With GGA-PBE, we obtain for ordered AlP<sub>0.5</sub>As<sub>0.5</sub> (space group P3m1, No. 156) an atomic volume of 22.2 Å³/atom. With SevenNet-l3i5 (machine-learned potential), we obtain for ZrNbN<sub>2</sub> (space group P4/mmm, No. 123) ((110) biaxial strain, ε = -1.2%) an atomic volume of 11.4 Å³/atom. Calculations on CdZn<sub>3</sub>S<sub>2</sub>Te<sub>2</sub> (space group Cmm2, No. 35) ((010) biaxial strain, ε = -1%) with Stillinger-Weber (force field) yield an atomic volume of 25.0 Å³/atom. With GGA-PBE, we obtain for Ti2Ru4PtAl3 (space group R3m) (+1.5% uniaxial strain along [0001]) an atomic volume of 14.2 Å³/atom. Calculations on HfPtS<sub>2</sub>Se<sub>2</sub> (space group P3m1, No. 156) (uniaxial [1-100] strain of +1%) with PBE+D3(BJ) yield an atomic volume of 21.8 Å³/atom. With GGA-PBEsol, we obtain for CoNi<sub>2</sub>Cu<sub>2</sub> (space group R3m, No. 160) an atomic volume of 10.7 Å³/atom. Calculations on L10 MnGa (space group P4/mmm) with r²SCAN yield an atomic volume of 13.6 Å³/atom. With PBE+D3(BJ), we obtain for CdS (space group P-6m2) an atomic volume of 20.6 Å³/atom. In experiments on CdS (F-43m), the volume is 24.81 Å³/atom (diffraction). Calculations on β-hafnium nitride iodide with MACE-MPA-0+D3(BJ) (machine-learned potential) yield an atomic volume of 20.5 Å³/atom. Calculations on L12 TaCo<sub>3</sub> (space group Pm-3m, No. 221) with r²SCAN yield an atomic volume of 11.7 Å³/atom. Measurements on TaCo3 (Pm-3m) find a volume of 12.36 Å³/atom (diffraction). With GGA-PBEsol, we obtain for LaCuAl<sub>3</sub> (space group I4mm, No. 107) an atomic volume of 19.3 Å³/atom. With MACE-MPA-0 (machine-learned potential), we obtain for HgMoNSb (space group P3m1, No. 156) an atomic volume of 26.5 Å³/atom.